DFT results

BaPb2Ta2O8 [R3m]; DFT-LDA; volume 15.9 Å³/atom
orthorhombic Ba₄SbTe₂I [Cmme]; DFT (PBEsol) (remark: doubtful: it relaxed to a cell whose proportions differ from the given one's by over 8%); volume 42.3 Å³/atom
orthorhombic Al₅Cu₃ [Pmmm]; DFT (r2SCAN); volume 14.0 Å³/atom
tetragonal Ru₂NbTi₃ [P4/mmm]; PET-OMat-S (machine-learned potential); volume 15.6 Å³/atom
rhombohedral Au₆Ta₇ [R-3m]; EAM (force field); volume 18.6 Å³/atom
M'-TaLuO₄ [P2/c], -1% (100) biaxial strain; DFT (r2SCAN); volume 11.8 Å³/atom; vs experiment: unstrained TaLuO4 (P2/c): volume = 11.92 Å³/atom (diffraction)
tetragonal CdAgCsS₂ [I-4m2]; BLYP; volume 30.1 Å³/atom
scheelite-type ReRbO₄, +2% (100) biaxial strain; DFT (PBEsol); volume 19.1 Å³/atom
Cs2KGaF6 [Fm-3m], +1% uniaxial strain along [001]; DFT (PBEsol); volume 18.0 Å³/atom
tetragonal Ag₈Co [I4/mmm]; EAM (force field); volume 16.4 Å³/atom
cubic Pd₂Li [Fd-3m]; SevenNet-0 (machine-learned potential); volume 17.3 Å³/atom
tetragonal Pt₅La₂Si₂ [P4/mmm]; optB86b-vdW+U; volume 18.6 Å³/atom
Ag10Au2In3Ga [Pmmm]; DFT (r2SCAN); volume 18.1 Å³/atom
monoclinic YLaH₂I₄ [C2/m]; PET-OMat-S+D3(BJ) (machine-learned potential); volume 27.2 Å³/atom
rhombohedral In₇PBi₄Sb₂ [R3m]; hybrid DFT (HSE06); volume 35.5 Å³/atom
tetragonal AgTmTe₂; DFT (PBEsol); volume 28.1 Å³/atom